First-principles data

## Mo4Co2NiPt in Pmm2
PBEsol results
ΔHf: -0.09 eV per atom

## YLuSb in P4/nmm, No. 129
PBEsol results
density of electronic states g(E) within roughly 0.2 eV on either side of the Fermi level: 0.734 states/eV per atom
Voigt–Reuss–Hill shear modulus: 41.12 GPa
Young's modulus (Voigt–Reuss–Hill average): 103.2 GPa
C11: 109.4 GPa
C12: 58.09 GPa
C13: 36.27 GPa

## Ba4Pd4Li3CuZn4 in R3m, No. 160
PBEsol results
remark: without LO-TO splitting
highest Γ-point phonon frequency: 365 cm-1

## Sn3Ge2Si7 in Cm, -1.2% uniaxial strain along [001]
PBEsol results
density of electronic states g(E) within roughly 0.4 eV on either side of the Fermi level: 0.107 states/eV per atom
strain energy: 0.715 meV/atom
uniaxial tensile stress (negative in compression): -0.892 GPa

## Au9CuAg2 in Cmmm, No. 65, 16 GPa
r2SCAN+SOC results
density of electronic states g(E) within roughly 0.4 eV on either side of the Fermi level: 0.254 states/eV per atom

## MoPt5 in P4/mmm
LDA results
remark: doubtful: it includes the strain energy of another functional's geometry
ΔHf: -0.18 eV per atom

## CSe2 in Pa-3, No. 205
DD-RSH-CAM results
calculated Eg (direct): 4.929 eV

## MnRhAu in P4/nmm, No. 129
PBEsol results
ΔHf: 0.01 eV per atom

## HfMo2Sn in P21/m
PBEsol+DMFT results
maximum long-time d-shell magnetic moment in the paramagnetic phase: 0.099 Bohr magnetons
largest instantaneous d-electron local moment: 1.750 Bohr magnetons
quasiparticle mass enhancement factor m*/mb: 1.076

## Mn3Au4In in I4/mmm
mBEEF results
remark: not the ground state
calculated E_gap: 0.00 eV

## ordered Fe6GaSi0.5Ge0.5 in I4/mmm, No. 139, FM
PBEsol results
calculated E_gap: 0.00 eV

## Sc2VPO8 in I-4m2, No. 119, 3 GPa
vdW-DF3-opt2 results
electron band mass: 1.52 m₀

## TiS in I4_1md, No. 109
r2SCAN results
mass per unit volume: 4.471 g cm⁻³
mean nearest-neighbour (NN) spacing: 2.477 Å
lattice constant a: 3.233 Å
cell parameter along the c axis: 11.36 Å
⟨dNN⟩ (Ti site, 6-fold coordination): 2.479 Å
measured: TiS (rhombohedral, high temperature form): density 4.5 g/cm³

## Lu2InSi2 in Immm, No. 71
PET-OMat-S (machine-learned potential) results
remark: without LO-TO splitting
highest Γ-point phonon frequency: 405 cm-1

## valentinite (Sb2O3), -2.25% [001] uniaxial strain
PBEsol results
average volume per atom: 16.0 Å³/atom
measured: unstrained Sb2O3 (Pccn): volume 16.56 Å³/atom (diffraction)

## Ag5Cu3 in P2/m, No. 10, (001) biaxial strain, ε = +1.6%
PBEsol results
density of electronic states g(E) within roughly 0.2 eV on either side of the Fermi level: 0.311 states/eV per atom
strain energy: 3.348 meV/atom
mean in-plane stress σ∥ (positive = tensile): 1.927 GPa

## AuNi2InSb in P3m1, No. 156
HSE06 results
ΔHf: -0.23 eV per atom

## Ge7Si4C3 in R3m, +1.6% biaxial strain in the (0001) plane
PET-OMat-S (machine-learned potential) results
average volume per atom: 18.0 Å³/atom

## Hf2TaWNi2Si6 in Cm
r2SCAN results
calculated E_gap: 0.00 eV

## ordered Cu2Zn0.5Cd0.5SnS4 in C2, No. 5, biaxially strained by +2% in the (001) plane, cell otherwise fixed
HSE06 results
calculated E_gap: 1.29 eV

## Gd2Pd6In in P-3m1, No. 164
r2SCAN results
remark: without LO-TO splitting
highest Γ-point phonon frequency: 253 cm-1

## Cd3SnMgSe5 in R3m, No. 160
PET-OMat-S (machine-learned potential) results
Voigt–Reuss–Hill shear modulus: 26.86 GPa
Young's modulus (Voigt–Reuss–Hill average): 69.52 GPa
C11: 92.40 GPa
C12: 37.02 GPa
C13: 39.27 GPa
C33: 91.09 GPa

## LuFeSi in Cmcm, No. 63
PBEsol results
average volume per atom: 15.6 Å³/atom

## SrSnTeO6 in P312, No. 149
HSE06 results
ΔHf: -1.87 eV per atom